Within SevenNet-0 (machine-learned potential), niobium cobalt silicide (NbCo$_2$Si$_2$) (I4/mmm) is found to have a volume of 13.0 Å³ per atom. Within BEEF-vdW, TiSiC2 (P-4m2) is found to have a volume of 11.9 Å³ per atom. Within DFT (PBEsol), tantalum niobium carbide (TaNbC$_2$) (P$\bar{6}$m2) is found to have a volume of 12.9 Å³ per atom. the Ta-W-Ru compound Ta$_2$WRu (F$\bar{4}$3m) was studied in AM05, where its volume equals 15.9 Å³ per atom. Within DFT (r2SCAN), tantalum silicide (Ta$_2$Si) (P$\bar{3}$m1) (-3% biaxial strain in the (10-10) plane) is found to have a volume of 17.2 Å³ per atom. Within DFT (r2SCAN), Ta3NbMo2 (P4/mmm) is found to have a volume of 17.1 Å³ per atom. Ir$_2$ZrSSe$_5$ (Cm) (at 1.5 GPa) was studied in rVV10, where its volume equals 21.4 Å³ per atom. Within r2SCAN+SOC, indium cadmium bismuth chloride (InCdBiCl$_6$) (P312) is found to have a volume of 31.9 Å³ per atom. Within PET-OMAD-S (machine-learned potential), Zr$_2$SeS (Imma) is found to have a volume of 18.5 Å³ per atom. titanium gallium boride (Ti$_2$GaB$_6$) (R$\bar{3}$m) was studied in PET-OMat-S (machine-learned potential), where its volume equals 8.8 Å³ per atom. the Ba-Pd-Ag-In compound BaPdAgIn (R3m) was studied in TPSS, where its volume equals 27.1 Å³ per atom. tetragonal BaO2 (I4/mmm) (+0.75% uniaxial strain along [110]) was studied in CHGNet 0.3.0 (machine-learned potential), where its volume equals 17.5 Å³ per atom. Measurements on unstrained BaO2 (I4/mmm) find a volume of 16.52 Å³/atom (diffraction). Within DFT (PBEsol), ruthenium silicide (RuSi) (P4/nmm) is found to have a volume of 13.0 Å³ per atom. LaPdMnGe2 (I-4m2) (+2% biaxial strain in the (110) plane) was studied in DFT (r2SCAN), where its volume equals 20.0 Å³ per atom. MnCs$_2$I$_5$Br (I4mm) was studied in DFT (r2SCAN), where its volume equals 41.3 Å³ per atom. Within DFT (r2SCAN), barium copper arsenide (BaCu$_4$As$_2$) (Cmmm) (at 10 GPa) is found to have a volume of 16.5 Å³ per atom. Experiment gives BaCu4As2 (R-3m) at ambient pressure a volume of 18.09 Å³/atom (diffraction). the Ti-Ag compound TiAg$_3$ (P6$_3$/mmc) (-1% biaxial strain in the (0001) plane) was studied in MACE-MPA-0 (machine-learned potential), where its volume equals 17.3 Å³ per atom. Within DFT (PBEsol), NaAlPb2O6 (R3) is found to have a volume of 12.3 Å³ per atom. hexagonal Na$_3$P (P6$_3$/mmc) was studied in vdW-DF-cx, where its volume equals 23.9 Å³ per atom. Experiment gives Na3P (P63/mmc) a volume of 23.32 Å³/atom (165 K, diffraction). indium sulfide (InS) (Pnnm) was studied in DFT (PBEsol), where its volume equals 23.1 Å³ per atom. As measured, it has a volume of 23.29 Å³/atom (diffraction). Within rev-vdW-DF2, 3R-TaSe$_2$ (at 2 GPa) is found to have a volume of 21.1 Å³ per atom. Experiment gives TaSe2 (P63/mmc) at ambient pressure a volume of 21.58 Å³/atom (diffraction). Nb$_3$TaC$_2$Se$_4$ (Cm) was studied in rVV10, where its volume equals 17.9 Å³ per atom. LaYPt2 (Amm2) was studied in DFT (PBEsol), where its volume equals 22.9 Å³ per atom. Within DFT (PBEsol), iron nitride (FeN$_4$) (P$\bar{1}$) (-1% biaxial strain in the (001) plane) is found to have a volume of 7.1 Å³ per atom. Within DFT (PBEsol), cesium calcium iridium hydride (CsCaIrH$_6$) (F$\bar{4}$3m) is found to have a volume of 13.9 Å³ per atom. CGe$_6$Si (P3m1) was studied in DFT (r2SCAN), where its volume equals 19.7 Å³ per atom. Within hybrid DFT (HSE06), WTi5N3 (P3m1) is found to have a volume of 12.2 Å³ per atom. Within PET-OMat-S (machine-learned potential), V3NbC2N2 (Pmm2) is found to have a volume of 9.6 Å³ per atom. Within MACE-MPA-0 (machine-learned potential), silver copper chloride (Ag$_3$CuCl$_4$) (I$\bar{4}$2m) is found to have a volume of 25.8 Å³ per atom. alpha-GeTe (R3m) was studied in hybrid DFT (HSE06), where its volume equals 27.5 Å³ per atom. Experiment gives GeTe (Fm-3m) a volume of 27.16 Å³/atom (diffraction). Within DFT (PBEsol), Al$_6$P$_5$As (P$\bar{4}$m2) is found to have a volume of 20.8 Å³ per atom. Within SevenNet-l3i5 (machine-learned potential), aluminum scandium nitride (AlScN$_2$) (C2/m) (-3% biaxial strain in the (100) plane) is found to have a volume of 9.7 Å³ per atom.